DFT results

According to GGA-PBEsol, Y substituting for Cd in Cd2SnO4 [Pbam] (1 in 8) has a calculated largest spacing between adjacent energy levels near the Fermi level of 0.627 eV and a calculated occupied-unoccupied gap of 0.000 eV.

According to DFT-LDA, V_Zn^{0} (site 1 of 2) in MgO2Zn [No. 21] (supercell size: 24 atoms) (remark: doubtful) has a calculated largest spacing between adjacent energy levels near the Fermi level of 1.498 eV. Experimentally, Mg0.5Zn0.5O (alloy) has a band gap of 4.5 eV (film).

At the DD-r²SCANH level, wolframite-type O4ScTa shows a calculated largest spacing between adjacent energy levels near the Fermi level of 6.623 eV and a calculated occupied-unoccupied gap of 6.623 eV.

At the r²SCAN level, Cl_Se (site 1 of 3) in Cd3Hg2Se5 [No. 44] (dopant: Cl, 10%) shows a calculated largest spacing between adjacent energy levels near the Fermi level of 0.321 eV and a calculated occupied-unoccupied gap of 0.000 eV.

According to MGGAC, Co3O6Y [No. 12] has a calculated largest spacing between adjacent energy levels near the Fermi level of 2.576 eV and a calculated occupied-unoccupied gap of 2.576 eV.

At the HSE level, As substituting for Se (site 3 of 3) in a sheet of In8Te2Se3S3 (1 in 6) shows a calculated largest spacing between adjacent energy levels near the Fermi level of 1.736 eV and a calculated occupied-unoccupied gap of 0.000 eV.

According to HSE, Br_O (3-fold site) in fergusonite O4TaY [No. 15] (sublattice concentration 1/16) has a calculated largest spacing between adjacent energy levels near the Fermi level of 3.254 eV, a calculated occupied-unoccupied gap of 1.383 eV and a net spin magnetization integrated over the cell of 1 Bohr magnetons. In experiments on undoped O4TaY (C2/c), the band gap is 5.0 eV (transmittance).

According to GGA-PBEsol, V_Se^{0} (next to 2 Cd and 2 Zn) in Cd3Se4Zn [No. 38] (supercell size: 32 atoms) has a calculated largest spacing between adjacent energy levels near the Fermi level of 0.941 eV and a calculated occupied-unoccupied gap of 0.941 eV.

At the HSEsol level, As2Cs4Ni [No. 166] shows a calculated largest spacing between adjacent energy levels near the Fermi level of 1.450 eV, a calculated occupied-unoccupied gap of 1.450 eV and a largest on-site spin moment of 1.196 Bohr magnetons.

According to HSE, AlCl4Hg2In [No. 8] has a calculated largest spacing between adjacent energy levels near the Fermi level of 1.516 eV and a calculated occupied-unoccupied gap of 1.516 eV.

At the r²SCAN+D3(BJ)-ATM level, Ge substituting for O in rutile TiO2 [P42/mnm] (1 in 32) shows a calculated largest spacing between adjacent energy levels near the Fermi level of 2.034 eV and a calculated occupied-unoccupied gap of 0.000 eV. Experiment gives undoped TiO2 (rutile, P42/mnm) a band gap of 3.05 eV (298 K).

At the GGA-PBEsol level, Al_C in C6K2N6Pt [No. 162] (sublattice concentration 1/18) shows a calculated largest spacing between adjacent energy levels near the Fermi level of 1.041 eV and a calculated occupied-unoccupied gap of 1.041 eV.

According to GGA-PBEsol, Tl substituting for Hg in AgHg2BS4 [Pmn21] (1 in 8) has a calculated largest spacing between adjacent energy levels near the Fermi level of 0.220 eV and a calculated occupied-unoccupied gap of 0.000 eV.

At the B3LYP level, Cd substituting for Zn in SrZnOTe [P21] (1 in 8) shows a calculated largest spacing between adjacent energy levels near the Fermi level of 3.005 eV and a calculated occupied-unoccupied gap of 3.005 eV.

At the HSE level, TiMoSTe3 [P3m1] shows a calculated largest spacing between adjacent energy levels near the Fermi level of 0.368 eV and a calculated occupied-unoccupied gap of 0.368 eV.

According to HSE, a neutral Mn vacancy in Mn2FeC6N6 [P-31m] (30-atom cell) (remark: doubtful) has a calculated largest spacing between adjacent energy levels near the Fermi level of 2.074 eV.

According to r²SCAN, Cd4PbS3Se2 [No. 12] has a calculated largest spacing between adjacent energy levels near the Fermi level of 0.700 eV and a calculated occupied-unoccupied gap of 0.700 eV.

At the HSE03 level, V_Te^{0} in AuNaPbTe2 [No. 2] (supercell size: 30 atoms) shows a calculated largest spacing between adjacent energy levels near the Fermi level of 1.167 eV and a calculated occupied-unoccupied gap of 1.167 eV.

At the HSE level, Ag_Cd (site 2 of 2) in CdO4Zn3 [No. 6] (sublattice concentration 1/4) (remark: doubtful) shows a calculated largest spacing between adjacent energy levels near the Fermi level of 0.693 eV. Measurements on CdO4Zn3 (alloy, P63mc) find a band gap of 2.46 eV (film, near-band-edge luminescence).

According to HSEsol, Sc_Cu (site 1 of 2) in Cu3PSe4 [No. 31] (sublattice concentration 1/12) has a calculated largest spacing between adjacent energy levels near the Fermi level of 1.190 eV and a calculated occupied-unoccupied gap of 1.190 eV. As measured, undoped Cu3PSe4 (Pmn21) has a band gap of 1.4 eV (powder, 295 K, diffuse reflectance).

According to HSE, BaCrS2 [No. 129] has a calculated largest spacing between adjacent energy levels near the Fermi level of 1.776 eV, a calculated occupied-unoccupied gap of 1.776 eV and a largest on-site spin moment of 3.456 Bohr magnetons.

At the HSE06+D3(BJ) level, S6Se2Sn3Ti [No. 156] shows a calculated largest spacing between adjacent energy levels near the Fermi level of 1.029 eV and a calculated occupied-unoccupied gap of 1.029 eV.

At the HSE level, S_O (site 2 of 3) in O8P2RbTa [No. 12] (sublattice concentration 1/24) shows a calculated largest spacing between adjacent energy levels near the Fermi level of 3.782 eV and a calculated occupied-unoccupied gap of 3.782 eV.

According to DD-RSH-CAM, ScVO4 [P2/c] has a calculated largest spacing between adjacent energy levels near the Fermi level of 4.529 eV and a calculated occupied-unoccupied gap of 4.529 eV. Measurements on ScVO4 (I41/amd) find an optical gap of 3.49 eV (77 K, lowest band of the luminescence excitation spectrum).